Simulation summary

Formula  Space group  System  measured  Theory  Result
MnFe<sub>2</sub>Ga<sub>3</sub>O<sub>9</sub>  Cmcm, No. 63  -  -  PBE+U  lattice parameter along the a axis 9.733 angstrom; length of lattice vector b 5.597 angstrom; unit-cell parameter c 12.00 angstrom
Hf2ZrSi3N8  P1  -2% biaxial strain in the (010) plane  -  GGA-PBEsol  lattice parameter along the a axis 5.608 angstrom; length of lattice vector b 5.770 angstrom; unit-cell parameter c 5.636 angstrom; crystal density 6.806 g/cc; average nearest-neighbour interatomic distance 1.799 angstrom; shortest Zr nearest-neighbour distance 1.978 angstrom
Cs<sub>2</sub>SnBr<sub>3</sub>I<sub>3</sub>  R3m, No. 160  -  -  r²SCAN  lattice parameter along the a axis 8.168 angstrom; unit-cell parameter c 19.65 angstrom; crystal density 4.409 g/cc; average nearest-neighbour interatomic distance 3.022 angstrom; shortest Br nearest-neighbour distance 2.640 angstrom; longest center-to-vertex distance in the Br coordination polyhedron 2.640 angstrom
Na3W4O12  Im-3m  -  -  GGA-PBEsol  lattice parameter along the a axis 7.708 angstrom; crystal density 7.224 g/cc; average nearest-neighbour interatomic distance 2.049 angstrom
Pb<sub>2</sub>TiSnO<sub>6</sub>  Pmm2, No. 25  -  -  GGA-PBE  lattice parameter along the a axis 4.023 angstrom; length of lattice vector b 7.982 angstrom; unit-cell parameter c 4.311 angstrom; crystal density 8.120 g/cc; average nearest-neighbour interatomic distance 2.061 angstrom; shortest Pb nearest-neighbour distance 2.516 angstrom
Co<sub>4</sub>B<sub>3</sub>  C2/c, No. 15  -3% strain applied along the [010] axis  -  GGA-PBEsol  lattice parameter along the a axis 6.314 angstrom; length of lattice vector b 4.699 angstrom; unit-cell parameter c 7.658 angstrom; crystal density 8.012 g/cc; average nearest-neighbour interatomic distance 1.943 angstrom; shortest B nearest-neighbour distance 1.857 angstrom
HfZrTiN<sub>3</sub>  P3m1, No. 156  (0001) in-plane biaxial strain of -0.75%  -  GGA-PBE  lattice parameter along the a axis 3.145 angstrom; unit-cell parameter c 7.760 angstrom; crystal density 8.986 g/cc; average nearest-neighbour interatomic distance 2.205 angstrom; shortest Zr nearest-neighbour distance 2.265 angstrom; longest center-to-vertex distance in the Zr coordination polyhedron 2.301 angstrom
CuAsH4  Cmmm  at 4 GPa  -  rev-vdW-DF2  lattice parameter along the a axis 5.867 angstrom; length of lattice vector b 5.898 angstrom; unit-cell parameter c 2.931 angstrom; crystal density 4.666 g/cc; average nearest-neighbour interatomic distance 1.781 angstrom; mean distance between the arsenic site and the 6 closest atoms 1.891 angstrom
Cs<sub>4</sub>SeS<sub>4</sub>  P-43m, No. 215  (111) in-plane biaxial strain of +1.5%  -  GGA-PBEsol  lattice parameter along the a axis 6.953 angstrom; crystal density 3.651 g/cc; average nearest-neighbour interatomic distance 2.874 angstrom; shortest Cs nearest-neighbour distance 3.439 angstrom; longest center-to-vertex distance in the Cs coordination polyhedron 3.697 angstrom; ε<sub>⊥</sub> (normal to the (111) plane) -1.424 %
ScCrH<sub>2</sub>  Pmmm, No. 47  +2% strain applied along the [001] axis  -  GGA-PBEsol  lattice parameter along the a axis 2.963 angstrom; length of lattice vector b 3.151 angstrom; unit-cell parameter c 4.317 angstrom; crystal density 4.078 g/cc; average nearest-neighbour interatomic distance 1.816 angstrom; shortest H nearest-neighbour distance 1.759 angstrom
Cs<sub>2</sub>SnI<sub>6</sub> double perovskite  -  -1.5% strain applied along the [111] axis  unstrained Cs2SnI6 (Fm-3m): a = 11.653 Å (powder, diffraction)  GGA-PBE  lattice parameter along the a axis 12.02 angstrom; crystal density 4.386 g/cc; average nearest-neighbour interatomic distance 3.199 angstrom; shortest I nearest-neighbour distance 2.910 angstrom; longest center-to-vertex distance in the I coordination polyhedron 2.910 angstrom; mean transverse normal strain 0.382 %
HfSiO4  P-421m  at 2.5 GPa  HfSiO4 (hafnon (zircon type), I41/amd) at ambient pressure: density = 6.97 g/cm³  r²SCAN  lattice parameter along the a axis 4.469 angstrom; unit-cell parameter c 5.946 angstrom; crystal density 7.569 g/cc; average nearest-neighbour interatomic distance 1.826 angstrom
Ba<sub>2</sub>MnHgS<sub>4</sub>  P4/mmm, No. 123  -  -  GGA-PBE  lattice parameter along the a axis 4.725 angstrom; unit-cell parameter c 10.79 angstrom; crystal density 4.539 g/cc; average nearest-neighbour interatomic distance 2.581 angstrom; shortest Hg nearest-neighbour distance 2.402 angstrom; longest center-to-vertex distance in the Hg coordination polyhedron 2.402 angstrom
ordered In<sub>0.5</sub>Ga<sub>0.5</sub>S<sub>0.125</sub>Se<sub>0.875</sub>  P3m1, No. 156  -  -  r2SCAN+D3(BJ)  lattice parameter along the a axis 3.857 angstrom; unit-cell parameter c 33.02 angstrom; crystal density 5.164 g/cc; average nearest-neighbour interatomic distance 2.540 angstrom
MoMn<sub>3</sub>O<sub>8</sub>  P2/m, No. 10  (001) in-plane biaxial strain of -1%  -  GGA-PBE  lattice parameter along the a axis 4.503 angstrom; length of lattice vector b 2.841 angstrom; unit-cell parameter c 9.207 angstrom; crystal density 5.481 g/cc; average nearest-neighbour interatomic distance 1.901 angstrom; shortest Mn nearest-neighbour distance 1.864 angstrom
CsPbBr2Cl  P4/mmm  -1% biaxial strain in the (110) plane  -  LDA  lattice parameter along the a axis 5.795 angstrom; unit-cell parameter c 5.455 angstrom; crystal density 4.854 g/cc; average nearest-neighbour interatomic distance 3.046 angstrom; shortest Cs nearest-neighbour distance 3.979 angstrom; longest center-to-vertex distance in the Cs coordination polyhedron 4.139 angstrom